{"formula": "trigonal Ga3AsBi2", "sg": "P3m1", "xc": "PET-OMat-S (machine-learned potential)", "V/N [Å^3/atom]": 30.4}
{"formula": "cubic ZrSiO4", "sg": "F-43m", "xc": "rigid-ion Morse (force field)", "V/N [Å^3/atom]": 24.4, "experimental value": "ZrSiO4 (I41/amd): volume = 10.93 Å³/atom (diffraction)"}
{"formula": "orthorhombic RuB2", "case": "-1% (100) biaxial strain", "xc": "HSE06", "V/N [Å^3/atom]": 8.7, "experimental value": "unstrained RuB2 (Pmmn): volume = 8.97 Å³/atom (diffraction)"}
{"formula": "tetragonal TiAgCu", "sg": "I4mm", "xc": "AM05", "V/N [Å^3/atom]": 14.7}
{"formula": "tetragonal NaLiSrSiO4", "sg": "I-4", "case": "-1% (001) biaxial strain", "xc": "CHGNet 0.3.0+D3(BJ) (machine-learned potential)", "V/N [Å^3/atom]": 11.8}
{"formula": "Mg3BAsO3", "sg": "P63/mmc", "xc": "PET-OMAD-S+D3(BJ) (machine-learned potential)", "V/N [Å^3/atom]": 13.1}
{"formula": "tetragonal Cu2InGaTe4", "sg": "I-4", "case": "+1.5% (110) biaxial strain", "xc": "MACE-MPA-0 (machine-learned potential)", "V/N [Å^3/atom]": 30.4}
{"formula": "Cu4Ni2Sn3Sb3", "sg": "R32", "case": "+1% biaxial strain in the (11-20) plane", "xc": "HISS", "V/N [Å^3/atom]": 18.2}
{"formula": "HfMoS3Te", "sg": "P3m1", "case": "-0.8% biaxial strain in the (0001) plane", "xc": "r²SCAN+rVV10", "V/N [Å^3/atom]": 21.4}
{"formula": "cubic Ti2CoIn", "sg": "F-43m", "xc": "r2SCAN", "remark": "doubtful", "V/N [Å^3/atom]": 16.0}
{"formula": "cubic WN", "sg": "Pm-3m", "case": "+2% (001) biaxial strain", "xc": "HSE06", "V/N [Å^3/atom]": 11.7, "experimental value": "unstrained WN (P-6m2): volume = 10.23 Å³/atom (diffraction)"}
{"formula": "AlVO4", "sg": "P2/c", "xc": "BLYP", "V/N [Å^3/atom]": 9.7}
{"formula": "LiS8", "sg": "P-1", "case": "at 6 GPa", "xc": "r²SCAN+D3(BJ)", "V/N [Å^3/atom]": 17.8}
{"formula": "LaNi2P2", "sg": "I4/mmm", "case": "at 5 GPa", "xc": "MS0", "V/N [Å^3/atom]": 14.6, "experimental value": "LaNi2P2 (I4/mmm) at ambient pressure: volume = 15.47 Å³/atom (diffraction)"}
{"formula": "rhombohedral Y2ZnPt3", "sg": "R-3m", "xc": "rVV10", "V/N [Å^3/atom]": 19.3}
{"formula": "hexagonal Ba2InAuAs2", "sg": "P-6m2", "xc": "SevenNet-0 (machine-learned potential)", "V/N [Å^3/atom]": 30.7}
{"formula": "orthorhombic MnSe", "sg": "Cmc21", "xc": "r2SCAN", "V/N [Å^3/atom]": 25.0, "experimental value": "MnSe (P63mc): volume = 24.70 Å³/atom (diffraction)"}
{"formula": "rhombohedral ZnAl4As4S", "sg": "R3m", "case": "+0.8% (0001) biaxial strain", "xc": "PET-OMat-S (machine-learned potential)", "V/N [Å^3/atom]": 23.2}
{"formula": "Dy2CN2O2", "sg": "P-3m1", "xc": "CHGNet 0.3.0 (machine-learned potential)", "V/N [Å^3/atom]": 14.1}
{"formula": "γ-TaNO", "xc": "WC", "V/N [Å^3/atom]": 13.4, "experimental value": "volume = 13.51 Å³/atom (diffraction)"}
{"formula": "trigonal Al3AsSb2", "sg": "P3m1", "case": "2 GPa", "xc": "PBEsol", "V/N [Å^3/atom]": 26.3}
{"formula": "fcc Cu", "case": "+0.5% (110) biaxial strain", "xc": "GFN1-xTB (tight binding)", "V/N [Å^3/atom]": 14.0, "experimental value": "unstrained Cu (Fm-3m): volume = 11.58 Å³/atom (diffraction)"}
{"formula": "rhombohedral LiSbTe2", "sg": "R-3m", "xc": "PBEsol", "V/N [Å^3/atom]": 27.3}
{"formula": "trigonal Ga3AlAsSb3", "sg": "P3m1", "case": "-2% [11-20] uniaxial strain", "xc": "r²SCAN+SOC", "V/N [Å^3/atom]": 27.2}